Computed values

formula & symmetry & case & theory & atomic volume [Å³ per atom] & expt. \\
\hline
AuIn4Pd5 & P4/mmm, #123 & +1% biaxial strain in the (100) plane & MACE-MPA-0 (machine-learned potential) & 18 & - \\
SSe2TeZn4 & Cm, #8 & -2.4% uniaxial strain along [010] & r2SCAN meta-GGA & 23 & - \\
Pb3Y & Pm-3m, #221 & - & mBEEF & 28 & volume = 27.89 Å³/atom (diffraction) \\
AuPt2Sn4 & R-3m, #166 & - & PET-OMat-S (machine-learned potential) & 23 & - \\